## Mn3TeO6 in R-3, (0001) surface
r2SCAN+U results
NH3 adsorption energy at a metal or metalloid cation site: -0.91 eV

## Y16Mo15O48Te in P-1, no. 2
r2SCAN+U results
ρ: 6.23 g/cm3
decomposition energy (negative if stable): 61 meV/atom

## hexagonal MoTe2(0001) surface
HSE06, as a correction to r2SCAN+rVV10 results
ionization energy I from DFT-HSE06: 5.08 eV
depth of the HSE06 conduction band minimum below the vacuum level: 3.89 eV
measured: ionisation energy = 4.9 eV ((0001) face, photoemission); MoTe2 (P63/mmc): electron affinity = 4.14 eV (film, 5.6 nm, UPS valence edge combined with the Tauc gap)

## Nb4GaC2(10-10) surface in P6_3/mmc, no. 194
r2SCAN results
specific surface energy: 2.39 J m⁻²

## Ru2FeSi in Fm-3m, no. 225
r2SCAN results
total magnetic moment per atom: 1.02 μB/atom

## CeNb2N4 in Cmcm, no. 63
r2SCAN results
remark: the magnetic order is undecided
largest local moment: 0.46 μB
saturation magnetisation μ_0M_s: 0.07 T
absolute value of the spin polarization at E_F: 54 %

## MnNb3O6(11-1) surface in C2/m, no. 12
RPBE results
E_ads of OH (RPBE): -1.09 eV
E_ads of OOH (RPBE): 2.95 eV
ΔE_OH* − ΔE_OOH* calculated with RPBE: -4.039 eV

## ThRhSb in F-43m, (100) surface
r2SCAN results
remark: may be polar
specific surface energy: 1.23 J m⁻²